[PET-MAD-S 1.6 (machine-learned potential)] alpha-CTa₂ in P-3m1: bulk modulus K = 247 GPa
[PBE+D3(BJ)] hexagonal molybdenum niobium sulfide MoNbS₄ in P-6m2: density of states within about 0.2 eV of the Fermi energy = 0.430 states/eV per atom
[PBEsol] cubic barium strontium hafnium oxide BaSrHf₂O₆ in Fm-3m, ε_biax = +0.8% in the (110) plane: crystallographic density Dx = 7.928 g/cc, mean nearest-neighbour distance = 2.236 angstrom, minimum first-shell coordination distance d_min of O = 2.066 angstrom, maximum first-shell O–neighbour separation r_max = 2.080 angstrom, strain perpendicular to the (110) plane = -0.539 %
[MACE-MPA-0 (machine-learned potential)] rhombohedral lanthanum gallium aluminum oxide La₂GaAlO₆ in R-3: bulk modulus K = 180 GPa
[PBEsol] tantalum tungsten sulfide TaWS₄, 2D form, uniaxial ε = +4.5% along the shortest lattice translation: density of states within about 0.2 eV of the Fermi energy = 0.388 states/eV per atom
[PBE] orthorhombic Nb₂AsP in Imm2: unit-cell parameter a = 3.385 angstrom, lattice parameter b = 3.433 angstrom, cell parameter along the c axis = 11.60 angstrom, crystallographic density Dx = 7.186 g/cc, mean nearest-neighbour distance = 2.567 angstrom, minimum first-shell coordination distance d_min of As = 2.614 angstrom
[MACE-MPA-0 (machine-learned potential)] Ti2VC3 in I4/mmm: softest optical mode frequency at q = 0 (negative if unstable) = 224.8 cm-1
[r2SCAN] cubic lithium oxide Li₂O in Fm-3m, ε_biax = -1.6% in the (111) plane: calculated direct gap Eg,dir = 6.071 eV
[r2SCAN] monoclinic lanthanum tantalum niobium oxide La₂TaNbO₈ in C2: average electron effective mass = 2.83 mₑ
[PET-OMAD-S (machine-learned potential)] wurtzite AlSb: atomic volume = 29.1 Å³ per atom; vs observed: AlSb (F-43m): volume 28.86 Å³/atom (diffraction)
[PBE] orthorhombic intermetallic Fe₂Co₃Pt in Cmmm, ε_biax = -3% in the (001) plane: total magnetic moment per atom = 1.84 μB/atom
[RPBE] orthorhombic silver sulfide Ag₂S in Cmcm (remark: without LO-TO splitting): ω_max(Γ) = 282 cm-1
[PW91] trigonal titanium oxide TiO₂ in P3₂21: calculated direct gap Eg,dir = 3.469 eV; vs observed: TiO2 (anatase, I41/amd): smallest direct gap 3.5 eV
[PBE] monoclinic cesium indium sulfide CsInS₃ in P2₁/c: average electron effective mass = 0.61 mₑ
[LDA] trigonal Pb₂ZnSeTe₂ in P3m1, external pressure of 1.5 GPa: atomic volume = 26.6 Å³ per atom
[PBE] orthorhombic Zr₂HfSiO₈ in Cmmm: atomic volume = 11.6 Å³ per atom
[B3PW91] trigonal Al₂AsSb in P3m1, ε_biax = -3% in the (0001) plane: calculated direct gap Eg,dir = 1.523 eV
[PBEsol] PbTi2SnO6 in P4mm (remark: doubtful): average electron effective mass = 0.91 mₑ
[r2SCAN] Al2BN3 in P63mc, at 8 GPa: atomic volume = 8.7 Å³ per atom
[mBJ] zinc-blende CdTe in F-43m: calculated direct gap Eg,dir = 1.746 eV; vs observed: band gap 1.44 eV (298 K)
[PBE+D4] monoclinic magnesium cadmium zinc oxide MgCd₂ZnO₄ in Pm, ε_biax = -0.8% in the (100) plane: average electron effective mass = 0.14 mₑ
[PET-MAD-S 1.6 (machine-learned potential)] hexagonal Ga₃NO₃ in P6₃/m, ε_biax = -1.2% in the (10-10) plane: energy relative to the unstrained structure = 2.527 meV atom⁻¹, mean in-plane normal stress in the tension-positive convention = -2.597 GPa
[PBE] tetragonal lead scandium tantalum oxide Pb₂ScTaO₆ in P4/mmm: ΔHf = -2.34 eV per atom
[PBE] monoclinic Nb₃AsP₂ in Cm, ε_biax = +2.25% in the (001) plane: unit-cell parameter a = 12.29 angstrom, lattice parameter b = 3.475 angstrom, cell parameter along the c axis = 9.958 angstrom, crystallographic density Dx = 6.774 g/cc, mean nearest-neighbour distance = 2.566 angstrom, minimum first-shell coordination distance d_min of P = 2.527 angstrom
[r2SCAN] rhombohedral sodium lanthanum iron oxide NaLa₂FeO₆ in R-3: total magnetic moment per atom = 0.30 μB/atom
[r2SCAN] monoclinic hafnium titanium nitride Hf₃Ti₅N₈ in P2/m, ε_biax = +1% in the (001) plane: density of states within about 0.4 eV of the Fermi energy = 0.394 states/eV per atom, energy relative to the unstrained structure = 3.196 meV atom⁻¹, mean in-plane normal stress in the tension-positive convention = 5.169 GPa
[optB88-vdW] HfZrS4, sheet: calculated direct gap Eg,dir = 1.203 eV
[AM05] trigonal hafnium niobium chromium nitride HfNbCrN₃ in P3m1, uniaxial strain ε = +1% along [0001]: density of states within about 0.2 eV of the Fermi energy = 0.361 states/eV per atom, near-EF spin polarization = -7.13 %, max. atomic spin moment ms = 2.221 Bohr magnetons
[PBEsol+D3] orthorhombic In₄As₃Sb in Amm2, ε_biax = -4.5% in the (001) plane: atomic volume = 28.5 Å³ per atom
[HSE06@PBE] ZrO2 in P42/nmc, at 2.5 GPa: calculated band gap = 6.12 eV; vs observed: ZrO2 (tetragonal, P42/nmc) at ambient pressure: band gap 5.8 eV
[WC] orthorhombic intermetallic CoNiAl₂ in Cmmm: density of states within about 0.2 eV of the Fermi energy = 0.629 states/eV per atom
[HSE06@PBE] monoclinic tantalum oxide Ta₂O₅ in C2/m, uniaxial strain ε = -0.8% along [010]: calculated band gap = 5.02 eV; vs observed: unstrained Ta2O5 (phase not stated): band gap 3.9 eV